PBE+U run on lithiophilite (lithium manganese(II) phosphate) finished: volume per atom = 11.2 Å3/atom [measured: volume = 10.81 Å³/atom (diffraction)]
rev-vdW-DF2 run on AlB5As6 (Pm), +2% biaxial strain in the (100) plane finished: volume per atom = 15.9 Å3/atom
MS2 run on PbF2 (Fm-3m) finished: volume per atom = 17.2 Å3/atom [measured: volume = 18.02 Å³/atom (diffraction)]
r2SCAN run on TaNb4P5 (C2/m, monoclinic) finished: volume per atom = 16.3 Å3/atom
PBE run on zincblende gallium monophosphide (F-43m, cubic) finished: volume per atom = 20.8 Å3/atom [measured: volume = 20.24 Å³/atom (diffraction)]
PBEsol run on Sn2HfZrO6 (P4/mmm, tetragonal) finished: volume per atom = 13.9 Å3/atom
PET-OMat-S (machine-learned potential) run on Ni2In3 (P-3m1, trigonal), at 3 GPa finished: volume per atom = 17.6 Å3/atom [measured: Ni2In3 (P-3m1) at ambient pressure: volume = 17.65 Å³/atom (diffraction)]
PBE run on TaNbN2 (P-3m1, trigonal), +2.4% (0001) biaxial strain finished: volume per atom = 11.1 Å3/atom
r2SCAN run on awaruite (FeNi3), +1% uniaxial deformation along [001] finished: volume per atom = 10.9 Å3/atom [measured: unstrained FeNi3 (Pm-3m): volume = 11.14 Å³/atom (diffraction)]
MEAM (force field) run on MnCoNi (P3m1, trigonal) finished: volume per atom = 11.4 Å3/atom
PBEsol run on SnPbGe2 (Pmn21, orthorhombic) finished: volume per atom = 30.1 Å3/atom
PBEsol run on In4As3Sb (Amm2), -4.5% biaxial strain in the (001) plane finished: volume per atom = 28.5 Å3/atom
PBE run on PbCaTi2O6 (I-42m, tetragonal) finished: volume per atom = 12.0 Å3/atom
PBE run on cubic SrRuO3 (Pm-3m) (remark: doubtful) finished: volume per atom = 12.7 Å3/atom [measured: SrRuO3 (Pnma): volume = 12.08 Å³/atom (diffraction)]
PBE run on rock-salt ZrN (Fm-3m) finished: volume per atom = 12.0 Å3/atom [measured: volume = 11.99 Å³/atom (diffraction)]
PBEsol run on TaWO4 (P-421m) finished: volume per atom = 11.4 Å3/atom